With revPBE+D3(BJ), we obtain for Cu2ZnSnS4 [I-42m] (-1.6% uniaxial strain along [001]) an energy relative to the unstrained cell of 0.704 meV/atom and a uniaxial stress, positive in tension of -0.714 GPa. With PBEsol, we obtain for delafossite CuAlO2 [R-3m] a volume of 9.9 Å³/atom. Experimentally, CuAlO2 (R-3m) has a volume of 10.04 Å³/atom (diffraction). With LDA, we obtain for rock salt CdO (remark: doubtful: it includes the strain energy of another functional's geometry) a formation energy of -1.23 eV/atom. In the lab, CdO (Fm-3m) shows a formation enthalpy of -258.2 kJ/mol (monteponite). With LDA, we obtain for rhombohedral Al2NP [R3m] (+1.5% isotropic strain within the (0001) plane) a volume of 15.0 Å³/atom. Calculations on NiCuAl4 [P4/mmm] with MACE-MPA-0 (machine-learned potential) yield a lowest optical phonon at the zone centre (negative if imaginary) of 90.62 cm⁻¹. With PBE, we obtain for a 2D slab of ordered W0.5Mo0.5Se2 an electron affinity of 4.96 eV. With PBE+D3(BJ), we obtain for orthorhombic Sb2S3 [Pnma] a computed band gap of 1.20 eV. In the lab, it shows a band gap of 1.7 eV (orthorhombic, 300 K). Calculations on orthorhombic Sn6C5Ge [Pmm2] with PBE yield a density of states within about 0.4 eV of the Fermi level of 0.065 states/eV per atom. With PBEsol, we obtain for orthorhombic Cs2LiVO4 [Cmc21] (+2% biaxial strain in (001), no Poisson relaxation) a computed band gap of 3.97 eV. In the lab, Cs2LiVO4 (Cmc21) shows an optical gap of 3.7 eV (at an unstated temperature, by diffuse reflectance, on a polycrystalline sample). Calculations on tetragonal CaFeF4 [I4/mcm] with PBEsol yield a volume of 12.6 Å³/atom. With PBEsol0, we obtain for scheelite-type AgReO4 a computed band gap of 4.65 eV. Calculations on monoclinic Pb6SSe2Te3 [C2] (+2.4% isotropic strain within the (100) plane) with GFN1-xTB (tight binding) yield a volume of 27.9 Å³/atom. With rev-vdW-DF2, we obtain for rhombohedral ordered Si3.5Ge1.5C2 [R3m] a density of states within about 0.4 eV of the Fermi level of 0.238 states/eV per atom. Calculations on orthorhombic ordered Ge0.375Si0.625 [Amm2] (-1.6% uniaxial deformation along [010]) with LDA (remark: without LO-TO splitting) yield a highest zone-center phonon frequency of 484 cm-1. Calculations on KYSn2O6 [Fm-3m] with WC (remark: doubtful: it includes the strain energy of another functional's geometry) yield an energy relative to the Amm2 structure of 171.3 meV/atom. Calculations on monoclinic Na2Cu2TeO6 [C2/m] ([001] axis strained by +1.5%, remaining dimensions unchanged) with PBEsol (remark: doubtful) yield a hole mass (harmonic mean over directions) of 5.026 m_e. Calculations on orthorhombic B3P2As [Imm2] with SCAN (remark: doubtful) yield a mean electron effective mass of 0.30 m_e. Calculations on orthorhombic AlSb [Cmcm] (-1.5% uniaxial deformation along [010]) with PET-OMat-S (machine-learned potential) yield an energy relative to the unstrained cell of 0.859 meV/atom and a uniaxial stress, positive in tension of -0.801 GPa. Calculations on monoclinic ScAlO3 [Cm] (-2.4% uniaxial deformation along [001]) with PBEsol yield a longest distance from O to its first shell of neighbours of 2.143 Å and a mean transverse strain of 0.605 %. With LDA, we obtain for orthorhombic Cs2NiAsI [Ima2] a formation energy of -0.62 eV/atom. Calculations on rhombohedral ordered Hg0.5Zn0.5Se [R3m] (+0.8% isotropic strain within the (11-20) plane) with LDA yield a volume of 25.0 Å³/atom. Calculations on trigonal TiMo3N4 [P-3m1] (+1% isotropic strain within the (0001) plane) with LDA yield a volume of 9.6 Å³/atom. Calculations on rhombohedral ordered Mg0.2Hg0.2Cd0.6S [R3m] with PBEsol yield a mean electron effective mass of 0.10 m_e. With WC, we obtain for a 2D slab of CdI2 (biaxial in-plane strain ε = +2.25%) an ionization energy of 6.42 eV. Calculations on orthorhombic ordered Cd0.2Zn0.8S0.2Se0.8 [Imm2] with revPBE+D3(BJ) yield a volume of 22.8 Å³/atom. With PBE, we obtain for cubic SnTe [Fm-3m] (lattice fixed to that of GeTe) (remark: doubtful) a density of states within about 0.2 eV of the Fermi level of 0.074 states/eV per atom. Calculations on hexagonal PtAg [P-6m2] (+2.25% uniaxial deformation along [0001]) with WC yield a volume of 16.0 Å³/atom. With LDA, we obtain for trigonal MgMnTe2 [P-3m1] (remark: not the ground state) a volume of 24.5 Å³/atom. With mBJ, we obtain for tetragonal GaAl6BAs8 [P-42m] a hole mass (harmonic mean over directions) of 0.278 m_e. With SevenNet-l3i5 (machine-learned potential), we obtain for tetragonal Sr3HfTi2O9 [P4/mmm] a formation energy of -3.20 eV/atom. Calculations on monoclinic ordered TiSi0.5Ge1.5 [Cm] with SCAN (remark: doubtful: it includes the strain energy of another functional's geometry) yield a formation energy of -0.15 eV/atom. With LAK, we obtain for monoclinic ordered PbSn2Se1.5Te1.5 [P2/m] a computed smallest direct gap of 0.440 eV.